DFT results

r²SCAN run on ThMnSi (Pnma, #62) finished: site magnetic moment (max.) = 3.54 μ_B, magnetization = 0.00 T, absolute DOS spin polarization at EF = 0.00 %, energetic preference for ferromagnetism over the lowest-lying alternative ordering = -121 meV per magnetic atom
r²SCAN run on Zr3CN2 (P6_3/mmc, #194) finished: ΔEf = -1.65 eV/atom
r²SCAN run on Ga8Ge (Fmmm, #69) finished: mass per unit volume = 6.41 g/cm³, formation energy with respect to competing phases = 136 meV atom⁻¹, E_coh per atom = 2.82 eV/atom, DOS at EF = 0.39 per eV per atom
r2SCAN+rVV10 run on HgZn3Te4 (Pmn2_1, #31) finished: net magnetization = 0.00 μB per atom
r²SCAN run on Lu5MgAl5SiO18 (P2_1, #4) finished: V/N = 9.7 A^3/atom
r²SCAN run on NaLiY14Si16 (Pmm2, #25) finished: calculated VBM–CBM gap = 0.00 eV
r2SCAN+U+rVV10 run on NaNi2CoO4 (P2/m) finished: ΔEf = -1.31 eV/atom
r²SCAN run on OsIrSiP3 (Pm, #6) finished: ΔEf = -0.58 eV/atom
r²SCAN run on Zn2Ge2AsP3 (C2, #5) finished: ΔEf = -0.27 eV/atom
HSE06+D3 run on AlTe (R-3m, #166) finished: calculated VBM–CBM gap = 1.26 eV
HSE06 run on LaInN2 (I-42d, #122) finished: ΔEf = -0.56 eV/atom
an optimally tuned hybrid (PBE-based) run on LiTeO3 (R3, #146) finished: tuned short-range exact-exchange mixing parameter = 24.8 %, spread Ω of the Wannier function used in the optimal tuning = 0.91 Å²
r2SCAN+rVV10 run on K2Ag8MnAl5F28 (P2/m, #10) finished: V/N = 12.7 A^3/atom
r²SCAN run on alpha-TiO, (010) facet finished: F adsorption energy (r2SCAN) = -2.23 eV
HSE06+D3 run on GeSe2 (P4_2/nmc, #137) finished: calculated lowest direct bandgap = 1.25 eV, calculated band gap in the presence of spin-orbit coupling = 1.12 eV, mass per unit volume = 5.21 g/cm³, formation energy with respect to competing phases = 20 meV atom⁻¹; vs expt.: GeSe2 (P21/c): band gap = 2.74 eV (at an unstated temperature); GeSe2 (amorphous): optical gap = 2.1 eV (298 K); GeSe2 (orthorhombic): density = 4.345 g/cm³
r²SCAN run on SrAgAsS3 (P2_13, #198) finished: net magnetization = 0.00 μB per atom
r²SCAN run on Ta12Nb12In7C12 (R3m) finished: ΔEf = -0.57 eV/atom
r²SCAN run on TeO3 (Pnma) finished: V/N = 11.7 A^3/atom; vs expt.: TeO3 (R-3c): volume = 11.27 Å³/atom (diffraction)
PBEsol run on KCo2Al9 (P6/mmm, #191) finished: mass per unit volume = 3.18 g/cm³, formation energy with respect to competing phases = 2 meV atom⁻¹, DOS at EF = 0.24 per eV per atom
r²SCAN run on Sc2MgCu2 (P4/mbm, #127), (201) facet finished: workfunction = 3.54 eV
r²SCAN run on Hf2TaGe2 (P4/mbm), (211) surface finished: workfunction = 4.10 eV
r²SCAN run on MoCr2C2 (Pnma, #62) finished: net magnetization = 0.00 μB per atom
r2SCANh run on Lu11CuTa4O28 (P1, #1) finished: calculated VBM–CBM gap = 1.85 eV
r2SCAN+rVV10 run on Al2SiSe (P-4m2) finished: V/N = 23.3 A^3/atom
G0W0 with spin-orbit coupling run on Li6InN3 (Pnma) finished: calculated VBM–CBM gap = 2.97 eV
HSE06 run on Li2Mg2Hg3Al2S9 (P1) finished: calculated VBM–CBM gap = 2.89 eV
r²SCAN run on AgScS2 (I-42d, #122) finished: net magnetization = 0.00 μB per atom
HSE06 run on pyrochlore Y2Ti2O7 finished: V/N = 11.6 A^3/atom; vs expt.: volume = 11.70 Å³/atom (293 K, diffraction)
r2SCAN+rVV10 run on CsInB2N2 (P-6m2, #187) (remark: the magnetic order is undecided) finished: site magnetic moment (max.) = 0.09 μ_B, magnetization = 0.00 T, absolute DOS spin polarization at EF = 13 %
r²SCAN run on Cu21Mn3Si3O12(PO4)5 (P1, #1) finished: ΔEf = -1.42 eV/atom
r²SCAN run on Mn3Co3Ga2 (Pmmm, #47) finished: modulus of rigidity = 58 GPa, E = 146 GPa
band alignment (HSE06, as a correction to r2SCAN) run on Hf2ZrO6 (Pca2_1, #29), (100) facet, against: InP finished: HSE06 CBO vs. InP = 1.27 eV, hole barrier height Φh from InP (HSE06) = 3.15 eV, limiting band-offset barrier for carriers from InP at the most stable face (HSE06) = 1.27 eV